Computed values

ferric niobate (space group Cmmm), +2% (001) biaxial strain, out-of-plane dimension fixed
functional: PBEsol
remark: not the ground state
mean nearest-neighbor separation: 2.002 Å
shortest Nb nearest-neighbour distance: 1.998 Å
longest center-to-vertex distance in the Nb coordination polyhedron: 2.003 Å

BNT (space group P4/mmm)
functional: PBEsol
C$_{33}$: 329.8 GPa
C$_{44}$: 80.89 GPa
isotropic Poisson ratio (VRH): 0.297
longitudinal wave velocity of the polycrystalline aggregate: 7.109 km s⁻¹
transverse wave speed c$_T$ in a polycrystalline solid: 3.820 km s⁻¹
Debye temperature from elastic wave velocities: 562.4 K

ScZrRu$_3$Ni$_3$ (space group P$\bar{4}$m2), under uniaxial strain of +0.8% in the [110] direction
functional: PET-OMat-S (machine-learned potential)
atomic volume: 14 Å^3/atom

HfOSe (space group F$\bar{4}$3m)
functional: PBEsol
E$_f$: -1.5 eV atom⁻¹

ordered Hf$_{0.25}$Zr$_{0.75}$O$_2$ (space group Amm2), -4.5% strain along the [001] axis, no transverse cell relaxation
functional: PET-MAD-S 1.6 (machine-learned potential)
total energy per atom referenced to zero strain: 24.15 meV/atom
uniaxial stress σ (positive in tension): -16.45 GPa

hafnium(IV) sulfide, isolated sheet
functional: HSE06
E$_{vac}$ − E$_{CBM}$: 4.9 eV

orthorhombic nickel monosilicide (space group Pnma), -1.5% (001) biaxial strain, out-of-plane dimension fixed
functional: r²SCAN
average DOS within approximately ±0.2 eV of the Fermi level: 0.238 states/eV per atom
total energy per atom referenced to zero strain: 8.112 meV/atom
average in-plane stress (tensile positive): -7.268 GPa

NiMn (space group R$\bar{3}$m), biaxially strained by -3% in the (0001) plane
functional: LDA
atomic volume: 10 Å^3/atom
expt.: unstrained NiMn (P4/mmm): volume 11.89 Å³/atom (diffraction)

NiAs-type PtSb, biaxially strained by -2% in the (11$\bar{2}$0) plane
functional: PET-OMAD-S (machine-learned potential)
total energy per atom referenced to zero strain: 10.10 meV/atom
average in-plane stress (tensile positive): -3.916 GPa

AgLiCl$_2$ (space group R$\bar{3}$m), +1% strain along the [0001] axis, no transverse cell relaxation
functional: HSE06@PBE
calculated bandgap energy: 4.1 eV

NiCoAl (space group F-43m), -2.25% biaxial strain in the (001) plane, other dimensions held
functional: PET-OMat-S (machine-learned potential)
total energy per atom referenced to zero strain: 12.62 meV/atom
average in-plane stress (tensile positive): -7.140 GPa

Ti$_4$Co$_5$Ni (space group P4/mmm), biaxially strained by -0.5% in the (110) plane
functional: PBEsol
remark: doubtful
magnetization M: 0.1 Bohr magnetons per atom

ordered Ge$_{0.875}$Si$_{0.125}$ (space group P3m1)
functional: PBE
E$_f$: 0.0 eV atom⁻¹

Mo$_2$S$_2$TeSe (space group P3m1), under uniaxial strain of -0.5% in the [11$\bar{2}$0] direction
functional: rev-vdW-DF2
mean transverse normal strain: 0.104 %

CsTlI2 (space group P-3m1)
functional: SCAN
remark: without LO-TO splitting
highest Γ-point phonon frequency: 69 1/cm

ScInAl$_2$N$_4$ (space group P3m1), biaxially strained by -0.75% in the (11$\bar{2}$0) plane
functional: HSE06
calculated bandgap energy: 2.7 eV

cubic NaMoS₃ (sodium molybdenum sulfide) (space group Pm-3m, No. 221), at 6 GPa
functional: rSCAN
atomic volume: 20 Å^3/atom

ordered In$_{0.4}$Al$_{0.6}$As (space group C2), biaxially strained by -1% in the (001) plane
functional: PBE+D3(BJ)
calculated direct gap E$_g$,dir: 0.872 eV

ZnCdP$_2$S$_6$, isolated sheet, biaxial in-plane strain ε = +1%
functional: PET-OMat-S (machine-learned potential)
total energy per atom referenced to zero strain: 1.605 meV/atom
mean normal membrane stress (tension positive): 0.767 N/m

AgCuTa$_2$S$_6$ (space group Cmmm)
functional: r²SCAN
E$_f$: -0.5 eV atom⁻¹

diarsenic tritelluride, isolated sheet
functional: r²SCAN
minimum optical phonon frequency ω$_{min}$ at the Γ point (imaginary modes negative): 29.89 1/cm

Sc$_2$Ru$_3$Cu$_3$C$_2$ (space group P$\bar{4}$m2)
functional: revPBE
average DOS within approximately ±0.2 eV of the Fermi level: 0.343 states/eV per atom

YGaN$_2$ (space group I4$_1$/amd), same cell size and shape as YInN$_2$
functional: PBE
mean nearest-neighbor separation: 2.253 Å
⟨d$_{NN}$⟩ (Ga site, 6-fold coordination): 2.361 Å

WSeO$_6$ (space group P4mm)
functional: LDA
atomic volume: 12 Å^3/atom

SnGeSi2O8 (space group Pmmm)
functional: PBEsol
atomic volume: 9 Å^3/atom

ordered MoSe$_{0.5}$Te$_{1.5}$, isolated sheet, uniaxially strained in-plane by +1%, normal to a shortest lattice vector, remaining dimensions unchanged
functional: HSE06
calculated direct gap E$_g$,dir: 1.727 eV

Sn$_2$CGe (space group R3m)
functional: LDA
lattice parameter a: 3.871 Å
unit-cell parameter c: 19.70 Å
ρ: 6.276 g/cm^3
mean nearest-neighbor separation: 2.301 Å
shortest Ge nearest-neighbour distance: 2.519 Å
longest center-to-vertex distance in the Ge coordination polyhedron: 2.614 Å

W3MoGeSi7 (space group Cm), +2.4% biaxial strain in the (001) plane
functional: PBEsol
atomic volume: 14 Å^3/atom

NaBa$_6$Sc (space group P$\bar{6}$m2)
functional: PBE
calculated bandgap energy: 0.0 eV

Hg$_2$ZnS$_3$ (space group P3m1)
functional: MACE-MPA-0 (machine-learned potential)
B$_0$: 52 GPa

TlGaTe2 (space group I4/mcm), -4.5% uniaxial strain along [001]
functional: PBEsol
remark: without LO-TO splitting
highest Γ-point phonon frequency: 227 1/cm

Li$_2$AgAl (space group F$\bar{4}$3m)
functional: PBEsol
minimum optical phonon frequency ω$_{min}$ at the Γ point (imaginary modes negative): 182.7 1/cm